First-principles data

- CaCeCuO4 [Aem2], +1% biaxial strain in the (001) plane: MACE-MPA-0 (machine-learned potential) volume 13.1 Å³ per atom
- TiHfS2Se2, sheet: GGA-PBEsol E_vac − E_VBM 6.32 eV
- WC-type NbN, at 6 GPa: rSCAN volume 10.9 Å³ per atom [expt.: NbN (P-6m2) at ambient pressure: volume = 10.44 Å³/atom (diffraction)]
- Ti3W4 [Fmmm], +1.6% uniaxial strain along [001]: GGA-PBE volume 16.5 Å³ per atom
- Ca2FeSbO6 [P21/m], +4.5% biaxial strain in the (100) plane: GGA-PBE (remark: not the ground state) largest atomic spin magnetic moment 3.934 μB, strain energy per atom 33.46 meV/atom, average in-plane stress (tensile positive) 9.736 GPa
- Fe2GeS2Se [Pc], -1.6% uniaxial strain along [001]: GGA-PBEsol calculated VBM–CBM gap 0.34 eV
- SnSSe [P63mc]: rev-vdW-DF2 calculated VBM–CBM gap 0.00 eV [expt.: SnSSe (alloy, P-3m1): band gap = 1.59 eV (nanostructure, diffuse reflectance)]
- Fe4CoMn2Ni [R3m], on the lattice of Fe4CoPt2Ni: DFT-LDA density of electronic states g(E) within roughly 0.2 eV on either side of the Fermi level 1.691 states/eV per atom, spin polarisation near the Fermi level -1.67 %, largest atomic spin magnetic moment 2.554 μB
- Cr3MoO12 [Pmm2]: DFT-LDA density of electronic states g(E) within roughly 0.4 eV on either side of the Fermi level 0.180 states/eV per atom
- Pb3SnTi2O9 [P4mm], -1.5% biaxial strain in the (001) plane: GGA-PBEsol strain along the (001) plane normal 5.155 %
- zinc-blende AlP [F-43m], +2.4% biaxial strain in the (110) plane: GGA-PBE lowest zone-center optical phonon frequency (negative if imaginary) 402.1 cm^-1
- Mo2S2SeTe [P3m1], +1.5% biaxial strain in the (0001) plane: PBE+D3(BJ) calculated VBM–CBM gap 0.34 eV